- 4H-silicon carbide, ε_biax = -1.5% in the (10-10) plane: WC calculated VBM–CBM gap 2.08 eV; vs measured: unstrained SiC (4H, P63mc): band gap = 3.2 eV (298 K)
- LiRbTe (space group P4/nmm, No. 129): DFT-HSE06 mean atomic volume 32.4 Å³/atom
- ZrNi2Si2 (space group I4/mmm), at 5 GPa: DFT (LDA) electronic density of states near the Fermi level (within about 0.2 eV) 0.562 states/eV per atom
- aluminum antimonide (AlSb) (space group F-43m, No. 216), ε_biax = -0.75% in the (110) plane: DD-PBE0 calculated VBM–CBM gap 1.60 eV; vs measured: unstrained AlSb (F-43m): band gap = 1.65 eV (indirect)
- CdK2SiS4 (space group I-42m, No. 121): DFT-r2SCAN calculated VBM–CBM gap 3.50 eV
- BaSrBiInS5 (space group Cmc21): DFT-HSE06 (remark: doubtful: it includes the strain energy of another functional's geometry) formation energy referenced to the Cmc21 phases of Ba2BiInS5 and Sr2BiInS5 0.886 meV atom⁻¹
- FeReMn2B4 (space group Pm, No. 6): DFT-PBEsol B0 300 GPa
- AlSc2Y3N6 (space group P3m1, No. 156): PET-OMat-S (machine-learned potential) mean atomic volume 12.6 Å³/atom
- Ga (space group Cmcm), at 6 GPa: DFT-PBEsol (remark: without LO-TO splitting) highest-frequency Γ mode without LO–TO splitting 226 cm⁻¹; vs measured: Ga (Cmce) at ambient pressure: highest zone-centre phonon = 246 cm⁻¹ (Raman scattering)
- Sc2O3 (space group C2/m): DD-RSH-CAM+SOC calculated lowest direct bandgap 7.350 eV; vs measured: Sc2O3 (Ia-3): band gap = 5.7 eV
- Li2RbPBr6 (space group R-3, No. 148): DFT-PBEsol B0 14 GPa
- Ti6Zn2As (space group P-62m): DFT-PBEsol B0 132 GPa
- Ti2AgAl3 (space group Cmmm): HSE12 Debye temperature (elastic) 519.3 K
- InLa2SrN (space group P4/mmm, No. 123): LDA (VWN) electronic density of states near the Fermi level (within about 0.4 eV) 0.650 states/eV per atom
- CoAl4 (space group R-3m): HISS mean atomic volume 15.0 Å³/atom
- Zr2HfSiO8 (space group I-42m, No. 121), at 5 GPa: CAM-B3LYP calculated lowest direct bandgap 9.560 eV
- Na2BeGeSe2S2 (space group C2): DFT-r2SCAN electron effective mass m* 1.89 m₀
- vanadium(III) sulfide (V2S3) (space group R-3c, No. 167), at 4 GPa: PBEsol+DMFT maximum PM-phase persistent d-shell moment 0.635 μB, largest unscreened (instantaneous) d-shell local moment 1.961 μB, quasiparticle mass enhancement 1.796
- ordered HgS0.125Se0.875 (space group P3m1, No. 156): DFT-r2SCAN softest optical mode frequency at q = 0 (negative if unstable) 12.56 cm⁻¹
- LuO2 (space group C2/m): DFT-r2SCAN Debye temperature (elastic) 411.9 K
- NaSnH (space group Ama2): DFT-HSE06 formation energy -0.08 eV/atom
- ordered Hf0.5Ti0.5Rh3 (space group P4/mmm, No. 123): HISS+SOC mean atomic volume 14.2 Å³/atom
- Y2B (space group R-3m, No. 166): DFT-PBEsol (remark: without LO-TO splitting) highest-frequency Γ mode without LO–TO splitting 437 cm⁻¹
- Ga5Zr3 (space group Pmmm, No. 47): DFT-r2SCAN electronic density of states near the Fermi level (within about 0.2 eV) 0.453 states/eV per atom
- FeSeS (space group Pmn21), +2.25% shear strain between [010] and [001]: DFT-r2SCAN total energy per atom referenced to zero strain 3.047 meV atom⁻¹, shear stress τ 2.905 GPa
- Sn2PtTi6 (space group P-62m, No. 189): r²SCAN+SOC formation energy -0.49 eV/atom
- AlNi2Mg (space group P6_3/mmc, No. 194): DFT-PBEsol elastic stiffness coefficient c33 140.2 GPa, elastic stiffness coefficient c44 43.01 GPa, VRH Poisson's ratio 0.286, speed of sound (longitudinal, polycrystalline) 5.884 km/s, isotropic aggregate VS 3.220 km/s, Debye temperature (elastic) 447.1 K
- ordered Ba0.5Sr0.5Au2 (space group C2/m, No. 12): DFT-PBEsol electronic density of states near the Fermi level (within about 0.4 eV) 0.372 states/eV per atom
- InCuCd2Se4 (space group Cm, No. 8): HSE12s calculated VBM–CBM gap 0.93 eV; vs measured: InCuCd2Se4 (alloy, F-43m): band gap = 1.05 eV
- HgO (space group P3221): HSE06+D3(BJ) mean atomic volume 16.3 Å³/atom; vs measured: HgO (Imm2): volume = 16.13 Å³/atom (diffraction)
- SnZrSSe3 (space group P3m1, No. 156), at 2 GPa: PET-MAD-S 1.6+D3(BJ) (machine-learned potential) mean atomic volume 23.9 Å³/atom
- Al4NiRu3 (space group Pmmm, No. 47): DFT-HSE06 electronic density of states near the Fermi level (within about 0.2 eV) 0.234 states/eV per atom